DFT results

Calculations on Ba3SrSn4O12 [Im-3m] with SevenNet-l3i5 (machine-learned potential) yield an enthalpy of formation of -2.18 eV/atom. With PBEsol, we obtain for K$_3$B$_2$Ta$_3$O$_{12}$ [P$\bar{6}$2m, no. 189] an enthalpy of formation of -2.68 eV/atom. With PBEsol, we obtain for RhCo [P$\bar{6}$m2, no. 187] (remark: doubtful: it includes the strain energy of another functional's geometry) an enthalpy of formation of 0.09 eV/atom. Calculations on nickel monosilicide (NiSi) [Pmmn, no. 59] with vdW-DF2 (remark: doubtful: it relaxed to a cell whose proportions differ from the given one's by over 8%) yield an enthalpy of formation of -0.15 eV/atom. Experiment gives NiSi (Pnma) a formation enthalpy of -86.1 kJ/mol (298 K). With LDA, we obtain for ordered Cs$_{0.25}$Rb$_{0.75}$Au [P4/mmm, no. 123] an enthalpy of formation of -0.13 eV/atom. Calculations on Ge$_3$Sn$_2$SiN$_8$ [Pm, no. 6] with vdW-DF-C09 yield an enthalpy of formation of -0.25 eV/atom. Calculations on ordered In$_{0.5}$Ga$_{0.5}$Sb [Pmn2$_1$, no. 31] with MACE-MPA-0+D3(BJ) (machine-learned potential) yield an enthalpy of formation of -0.08 eV/atom. With LDA, we obtain for ordered Cd$_{0.25}$Zn$_{0.75}$O [Amm2, no. 38] an enthalpy of formation of -1.44 eV/atom. Calculations on 1T-hafnium(IV) sulfide with LDA yield an enthalpy of formation of -1.69 eV/atom. With PET-OMAD-S (machine-learned potential), we obtain for a two-dimensional crystal of diantimony trisulfide (Sb$_2$S$_3$) an enthalpy of formation of -0.25 eV/atom. Calculations on a sheet of TiSn3S7Se [Cm] (1 layer) with PBEsol (remark: doubtful: it includes the strain energy of another functional's geometry) yield an enthalpy of formation of -0.60 eV/atom. With PET-OMat-S+D3(BJ) (machine-learned potential), we obtain for a two-dimensional crystal of Mo$_2$WS$_3$Se$_3$ an enthalpy of formation of -0.71 eV/atom. With SCAN, we obtain for V3Bi2 [R-3m] (remark: doubtful: it includes the strain energy of another functional's geometry) an enthalpy of formation of 0.09 eV/atom. With SevenNet-0 (machine-learned potential), we obtain for AlNi [C2/m, no. 12] an enthalpy of formation of -0.60 eV/atom. In experiments on AlNi (cubic, Pm-3m), the formation enthalpy is -118.4 kJ/mol, or -0.6136 eV/atom (298 K). Calculations on a sheet of TaWS2Se2 [Pm] (1 layer) with PET-OMat-S (machine-learned potential) (remark: doubtful: it includes the strain energy of another functional's geometry) yield an enthalpy of formation of -0.82 eV/atom. Calculations on CaGa$_2$ [P6$_3$/mmc, no. 194] with r2SCAN (remark: doubtful: it includes the strain energy of another functional's geometry) yield an enthalpy of formation of -0.60 eV/atom. In experiments on it, the formation enthalpy is -116 kJ/mol (give or take 0.05, at 298 K, by liquid-gallium solution calorimetry). Calculations on a two-dimensional crystal of HfZrSeSO$_4$ with SevenNet-0 (machine-learned potential) yield an enthalpy of formation of -2.20 eV/atom. Calculations on CaPbMg$_4$S$_6$O$_{24}$ [P$\bar{3}$, no. 147] with r2SCAN yield an enthalpy of formation of -2.13 eV/atom. With PBE+D3(BJ), we obtain for a sheet of WMoSe4 [C2/m] (1 layer) an enthalpy of formation of -0.51 eV/atom. With PET-OMAD-S (machine-learned potential), we obtain for a two-dimensional crystal of SnSb$_2$Te$_4$ [R$\bar{3}$m, no. 166] (1L) (remark: doubtful: it includes the strain energy of another functional's geometry) an enthalpy of formation of -0.14 eV/atom. With SevenNet-l3i5 (machine-learned potential), we obtain for Ni$_6$Sn$_2$BiSb [Pmm2, no. 25] an enthalpy of formation of -0.10 eV/atom. With PBEsol, we obtain for BeSiP$_2$ [R3m, no. 160] an enthalpy of formation of -0.31 eV/atom. With SevenNet-l3i5+D3(BJ) (machine-learned potential), we obtain for CdZnTe2 [R3m] an enthalpy of formation of -0.37 eV/atom. With SevenNet-0 (machine-learned potential), we obtain for ordered Sc$_{0.5}$Ga$_{0.5}$N [R$\bar{3}$m, no. 166] an enthalpy of formation of -0.99 eV/atom. With AM05, we obtain for Nb8CN7 [P-3m1] (remark: doubtful: it includes the strain energy of another functional's geometry) an enthalpy of formation of -1.34 eV/atom. With PBE, we obtain for Li2BiSbO6 [R3] an enthalpy of formation of -1.45 eV/atom. With revPBE+D3(BJ), we obtain for Mg$_2$HgZnO$_4$ [Amm2, no. 38] (remark: doubtful: it includes the strain energy of another functional's geometry) an enthalpy of formation of -1.54 eV/atom. With PBEsol, we obtain for Mg3Zn2CdO6 [Pm] an enthalpy of formation of -1.96 eV/atom. With PBE+D2, we obtain for O1-nickel(IV) oxide [P$\bar{3}$m1, no. 164] an enthalpy of formation of -0.64 eV/atom. With PBE, we obtain for Mg$_6$SiSn$_2$ [Immm, no. 71] an enthalpy of formation of -0.17 eV/atom. With rev-vdW-DF2, we obtain for Tl2ClI [Amm2] an enthalpy of formation of -0.95 eV/atom. Calculations on Ba$_2$SrZr$_2$SnO$_9$ [P3m1, no. 156] with PBEsol (remark: doubtful: it includes the strain energy of another functional's geometry) yield an enthalpy of formation of -3.02 eV/atom.